Computed values

According to r2SCANh, paraelectric SbSI (Pnma) has a lattice constant a of 8.871 Å, a lattice constant b of 4.102 Å and a lattice constant c of 10.489 Å. In experiments on SbSI (Pnma), a = 8.49, b = 4.16, c = 10.1 Å (diffraction, on the paper's own axes).

According to HSE06, kotoite-type nickel orthoborate has a lattice constant a of 4.454 Å, a lattice constant b of 5.409 Å and a lattice constant c of 8.312 Å. Experimentally, Ni3(BO3)2 (Pnnm) has a = 4.459, b = 5.396, c = 8.297 Å (diffraction, on the paper's own axes).

At the LDA level, scheelite LuLF shows a lattice constant a of 5.021 Å and a lattice constant c of 10.329 Å. In experiments on LiLuF4 (I41/a), a = 5.13, c = 10.55 Å.

At the r2SCAN+rVV10 level, Cr5B3 (I4/mcm) shows a lattice constant a of 5.401 Å and a lattice constant c of 9.845 Å. As measured, it has a = 5.46 Å (Cr5B3 type).

At the r2SCAN0 level, Mg2Cu (Fddd) shows a lattice constant a of 5.247 Å, a lattice constant b of 9.011 Å and a lattice constant c of 18.179 Å. Experimentally, it has a = 9.07 Å (oF48, on the paper's own axes).

At the rev-vdW-DF2 level, Td-tungsten telluride shows a lattice constant a of 3.501 Å, a lattice constant b of 6.287 Å and a lattice constant c of 14.206 Å. In the lab, WTe2 (Pmn21) shows a = 6.282, c = 14.07 Å (Td orthorhombic, 300 K, powder XRD, on the paper's own axes).

At the rVV10 level, spinel LiTi2O4 (Fd-3m) shows a lattice constant a of 8.457 Å. When LiTi2O4 (Fd-3m) is measured, a = 8.405 Å (spinel, powder X-ray diffraction).

At the rev-vdW-DF2 level, YAG (Y3Al5O12) (Ia-3d) shows a lattice constant a of 12.052 Å. In the lab, it shows a = 12.01 Å.

At the AM05 level, cubic GaMo4S8 shows a lattice constant a of 9.674 Å. When GaMo4S8 (F-43m) is measured, a = 9.74 Å (diffraction).

At the r²SCAN level, AlB2-type MnB2 (P6/mmm) shows a lattice constant a of 3.005 Å and a lattice constant c of 3.021 Å. Measurements on MnB2 (P6/mmm) find a = 3.009, c = 3.037 Å (hexagonal).

According to vdW-DF3-opt2, chalcopyrite silver gallium diselenide (I-42d) has a lattice constant a of 5.987 Å and a lattice constant c of 11.169 Å. As measured, it has a = 5.992 Å.

According to OFR2, HoNiSb (F-43m) has a lattice constant a of 6.254 Å. Experiment gives HoNiSb (F-43m) a = 6.262 Å (powder).

According to r2SCAN+rVV10, CaMn2O4 (Pbcm) has a lattice constant a of 3.143 Å, a lattice constant b of 9.890 Å and a lattice constant c of 9.649 Å. As measured, it has a = 3.155, b = 9.988, c = 9.677 Å (293 K, diffraction, on the paper's own axes).

At the GGA-PBEsol level, K2CuNbS4 (Fddd) shows a lattice constant a of 5.496 Å, a lattice constant b of 12.992 Å and a lattice constant c of 22.890 Å. In the lab, it shows a = 5.585, b = 13.132, c = 23.126 Å (diffraction, on the paper's own axes).

According to r2SCAN0, Heusler Ni2MnSn (Fm-3m) has a lattice constant a of 6.030 Å. Experiment gives it a = 6.057 Å (Cu2MnAl type).

At the optB86b-vdW level, uranium disilicide (I41/amd) shows a lattice constant a of 3.890 Å and a lattice constant c of 14.172 Å. Experimentally, it has a = 3.922, c = 14.154 Å.